Simulation summary

- AgCd2AlTe4 [I-42m, #121], -1.5% biaxial strain parallel to (001): r2SCAN V/N 32.6 Å^3/atom
- Ga3Al3P2As4 [P3m1, #156]: LDA V/N 21.4 Å^3/atom
- WSi3C4 [Amm2, #38]: r2SCAN+SOC V/N 11.1 Å^3/atom
- Rh3Zn2Sb [P-3m1, #164]: HSE06 V/N 14.4 Å^3/atom
- SrYSn4 [I-4m2, #119]: LDA V/N 28.5 Å^3/atom
- Mg2CuAlSe4 [I-42m, #121], +1.5% biaxial strain parallel to (100): r2SCAN+D4+SOC V/N 23.9 Å^3/atom
- zincblende BeS [F-43m, #216], -0.5% biaxial strain parallel to (111): PET-OMat-S (machine-learned potential) V/N 14.4 Å^3/atom
- MgPb2I6 [C2/m]: PET-MAD-S 1.6+D3(BJ) (machine-learned potential) V/N 40.2 Å^3/atom
- CaGeF6 [R-3, #148]: PBEsol V/N 15.2 Å^3/atom
- Ni2Ga2Sn [P-3m1], -3% biaxial strain in the (0001) plane: r2SCAN-L V/N 14.9 Å^3/atom
- Sc2CuAl [P4/mmm, #123]: AM05 V/N 17.9 Å^3/atom
- Hg2Zn3S2Te3 [Imm2], +2% uniaxial strain along [100]: optB88-vdW V/N 28.8 Å^3/atom
- AlB2-type NbB2 [P6/mmm, #191], +1.6% biaxial strain parallel to (10-10): rev-vdW-DF2 V/N 9.5 Å^3/atom
- Ag2CdGeSeTe3 [Cm], +2% uniaxial strain along [100]: optB88-vdW V/N 31.5 Å^3/atom
- ordered WTiS3.5Se0.5 [P3m1, #156], +1.5% biaxial strain parallel to (0001): rVV10 V/N 19.9 Å^3/atom
- CoTe5 [P2/m, #10], at p = 1 GPa: HSE06 (remark: doubtful) V/N 27.8 Å^3/atom
- ordered Sn0.5Si0.5O2 [I-4, #82], -2.4% uniaxial strain parallel to [100]: PBEsol V/N 17.4 Å^3/atom
- ordered In0.2Al0.8Sb0.2As0.8 [R3m, #160], +1% biaxial strain parallel to (11-20): HSE06 V/N 25.6 Å^3/atom
- Pd2CuSn4 [R-3m, #166], -0.8% biaxial strain parallel to (10-10): r2SCAN V/N 20.7 Å^3/atom
- NbAgGa2 [P4/mmm, #123]: HSE06 V/N 16.2 Å^3/atom
- Ag2In2GeO6 [C2/m]: r2SCAN V/N 14.6 Å^3/atom
- Pb2SnS3 [Immm, #71]: PBEsol V/N 25.0 Å^3/atom
- SrCaCu2As2 [P-3m1]: HSE06 V/N 21.3 Å^3/atom
- CaSc2TiO6 [R-3, #148]: PBEsol+U V/N 13.1 Å^3/atom
- ordered Sc2In0.5Ga0.5N [P-6m2, #187]: PBEsol V/N 16.1 Å^3/atom
- In4GeBi2S [I-42m, #121]: PBEsol V/N 32.5 Å^3/atom
- Cd5MgS4Se2 [P-3m1, #164]: r2SCAN V/N 20.7 Å^3/atom
- BaRhSi3 [I4mm, #107]: PBEsol V/N 18.8 Å^3/atom
- BaAl2O4 [P6322, #182], -1.5% uniaxial strain parallel to [1-100]: PET-MAD-S 1.6+D3(BJ) (machine-learned potential) V/N 14.6 Å^3/atom; vs experiment: unstrained BaAl2O4 (P6322): volume 14.88 Å³/atom (diffraction)
- FeCoPt2Ni4 [C222, #21]: HSE06 V/N 12.7 Å^3/atom
- L12 AuPd3 [Pm-3m, #221]: EAM (force field) V/N 15.3 Å^3/atom
- BeCuAgGeS4 [I-4]: CAM-B3LYP+SOC V/N 18.9 Å^3/atom